Computed values

## HfTiNi2 (space group R-3m)
LDA results
D(E) averaged from about 0.2 eV below to about 0.2 eV above EF: 0.812 states/eV per atom
Fermi velocity averaged over the Fermi surface: 2.141 10⁵ m/s

## Zr2NbAg (space group P4/mmm), (110) surface, 7.2 Å film
HSE06 results
D(E) averaged from about 0.2 eV below to about 0.2 eV above EF: 1.119 states/eV per atom

## ordered Cd0.4Hg0.4Zn0.2S (space group I-4m2)
r2SCAN-L results
remark: doubtful: it includes the strain energy of another functional's geometry
formation enthalpy: -0.55 eV per atom

## AlCo2Ir (110) surface (space group P4/mmm), film 7.4 angstroms in thickness
LDA results
remark: doubtful
D(E) averaged from about 0.2 eV below to about 0.2 eV above EF: 1.545 states/eV per atom

## Nb2TaN3 (space group P-3m1)
PBEsol results
D(E) averaged from about 0.4 eV below to about 0.4 eV above EF: 0.206 states/eV per atom

## SnTiZrS6 (space group P3m1), substitutional gallium impurity at the titanium site (Ga_{Ti}), substituted fraction x = 1/4
rVV10 results
remark: doubtful: the moment doesn't fit the electron count, so bands are partly filled on this k-mesh
net spin magnetisation per cell: 0.539 μB
maximum atom-resolved spin moment: 0.058 μB

## Zn6Au3Ca2 (space group P31m), neutral gold self-interstitial (Au_{i}), 33-site supercell
PBEsol results
D(E) averaged from about 0.4 eV below to about 0.4 eV above EF: 0.383 states/eV per atom

## TaGeTe4 (space group Cmc21)
rVV10 results
mean atomic volume: 29.5 Å³ per atom

## Au2CuSn4 (space group C2/m), (001) surface, 5.9 Å film
HSE06 results
computed band gap: 0.00 eV

## TiMo5Ge2 (space group P-4m2), neutral Mo vacancy (next to 4 Ge, 8 Mo and 2 Ti), 32-atom cell, from the pure elements
PBEsol results
energy of formation: 2.78 eV

## Mn3CrCo4Ge4 (space group C2/m)
r2SCAN results
mean atomic volume: 12.7 Å³ per atom

## ordered In0.8Al0.2As0.6Sb0.4 (010) surface (space group Cm), film 4.4 angstroms in thickness
r2SCAN results
E_vac − E_CBM: 3.61 eV

## ordered In0.5Al0.5As0.5Sb0.5 (110) surface (space group Pmn21), film 3.7 angstroms in thickness
HSE06 results
VBM depth below vacuum: 5.62 eV

## W3Mo2S7Se3 (space group Cm), sheet, 1 layer
r2SCAN+D3(BJ) results
formation enthalpy: -0.83 eV per atom

## Zr4PdAg (space group P4/mmm), (101) surface, 12.6 Å film
vdW-DF results
workfunction: 2.79 eV

## GaHf4GeB2 (space group Amm2)
PET-OMat-S (machine-learned potential) results
mean atomic volume: 17.4 Å³ per atom

## NbGaF6 (space group P312), neutral O interstitial, 24-atom cell, from the pure elements
LDA results
remark: doubtful: it includes the strain energy of another functional's geometry
energy of formation: -2.51 eV

## ordered Si0.5Ge0.5S2 (space group I41/a)
rev-vdW-DF2 results
bulk modulus: 34 GPa

## Gd2Ge2O7 (110) surface (space group C2/m), film 5.5 angstroms in thickness
HSE06 results
computed band gap: 4.96 eV

## BaSrNCl (space group R3m), (11-20) surface, 3.9 Å film
r2SCAN results
specific surface energy: 0.43 J/m2

## beta-ZnP2 (space group P21/c), substitutional lead impurity at the zinc site (Pb_{Zn}) (site 1 of 2), substituted fraction x = 1/16
r2SCAN+rVV10 results
computed widest gap in the density of states around EF: 0.390 eV
computed energy separation between the highest filled and lowest empty states: 0.383 eV
experiment: undoped ZnP2 (beta, monoclinic, P21/c): band gap 1.6 eV (exciton optical spectroscopy)

## PdNb4Ta5 (110) surface (space group P4/mmm), film 9.3 angstroms in thickness
HSE06 results
D(E) averaged from about 0.2 eV below to about 0.2 eV above EF: 0.759 states/eV per atom

## ordered Ga0.25Al0.75P0.75As0.25 (11-20) surface (space group P3m1), film 7.8 angstroms in thickness
HISS results
E_vac − E_CBM: 3.60 eV

## Sn3Pd2IrLa3 (space group P-62m), neutral tin self-interstitial (Sn_{i}), 27-site supercell
HSE06 results
D(E) averaged from about 0.4 eV below to about 0.4 eV above EF: 0.244 states/eV per atom

## CoSrO6At (11-20) surface (space group P312), film 5.2 angstroms in thickness
HISS+SOC results
computed Eg^dir: 3.192 eV

## In4Ba3Ge2 (010) surface (space group C2/m), film 4.8 angstroms in thickness
PBEsol results
D(E) averaged from about 0.2 eV below to about 0.2 eV above EF: 0.891 states/eV per atom

## AlNbHf2 (space group Cmcm), neutral niobium antisite on the hafnium site (Nb_{Hf}), 32-site supercell
r2SCAN results
mean outward relaxation of the nearest neighbours around the defect: -0.030 Å
max. displacement of host atoms: 0.074 Å

## BaMgZn2Ga2 (space group P-3m1), (11-20) surface, 8.8 Å film
SevenNet-0 (machine-learned potential) results
specific surface energy: 0.53 J/m2

## NiRh2ScB (space group P4/mmm), neutral boron vacancy (V_{B}), 30-atom supercell, elemental reference states
HSE06 results
remark: doubtful: it includes the strain energy of another functional's geometry
energy of formation: 2.03 eV

## MoSi2O6 (001) surface (space group C2/c), film 4.9 angstroms in thickness
HSE06 results
specific surface energy: 1.75 J/m2

## Zn3AsBr2I (space group Pm), neutral zinc vacancy (V_{Zn}) (next to 1 As and 3 Br), 28-atom supercell, elemental reference states
r2SCAN results
energy of formation: 2.47 eV

## ScLaP2 (11-20) surface (space group R-3m), film 11.9 angstroms in thickness
PBEsol results
D(E) averaged from about 0.2 eV below to about 0.2 eV above EF: 0.277 states/eV per atom